orthorhombic CaS3 (Pmm2) by DFT (PBEsol) => volume 20.9 Å³ per atom
orthorhombic Ag3In3AuSb (Pmm2) by DFT (PBEsol) (remark: doubtful: the k-mesh, or the interpolation on it, may be too coarse) => density of states N(E) averaged over approximately EF ± 0.2 eV 0.324 states/eV per atom
Ni3Sn4 (C2/m), -0.8% biaxial strain in the (010) plane by DFT (PBE) => volume 18.6 Å³ per atom; vs measured: unstrained Ni3Sn4 (C2/m): volume = 17.86 Å³/atom (diffraction)
orthorhombic ordered Sn0.5Si0.5O2 (Cmmm) by SevenNet-l3i5+D3(BJ) (machine-learned potential) => volume 10.0 Å³ per atom
monoclinic Pt3PdGeSi3 (Pm), biaxially strained by -0.5% in the (100) plane by DFT (PBE) => a 5.719 Å, b 3.603 Å, lattice parameter c 6.069 Å, volumetric mass density 11.27 g/cm^3, mean distance to the closest neighbouring atom 2.461 Å, smallest first-neighbour distance of germanium 2.524 Å
cubic Ta3Hg (Pm-3m) by RPBE => computed VBM–CBM gap 0.00 eV
In2Ga2SSe3, freestanding sheet by DFT (PBEsol) (remark: doubtful) => EA 4.42 eV
orthorhombic W2MoO9 (Cmmm), shear strain of +2.25% between the [001] and [100] directions by DFT (PBE) => computed smallest direct gap 0.958 eV
rhombohedral Fe5Co4Ni (R-3m) by EAM (force field) => elastic stiffness constant C44 55.74 GPa, Poisson's ratio (Hill) 0.340, longitudinal sound velocity vl (polycrystalline) 5.575 km/s, polycrystalline shear wave velocity 2.746 km/s, Debye temperature (elastic) 407.9 K
Re2SeS3, sheet by RPBE (remark: doubtful) => vacuum work function 4.26 eV
orthorhombic VMnAl2B2 (Amm2), biaxially strained by +1% in the (001) plane by DFT (PBEsol) => computed VBM–CBM gap 0.00 eV
monoclinic ordered RuGe0.5Si0.5 (P2_1), -1.5% [010] uniaxial strain by DFT (PBE) (remark: doubtful: the gap is so narrow that the bands may be crossed or inverted) => computed VBM–CBM gap 0.10 eV; vs measured: unstrained RuGe0.5Si0.5 (alloy, P213): band gap = 0.2 eV (electrical transport)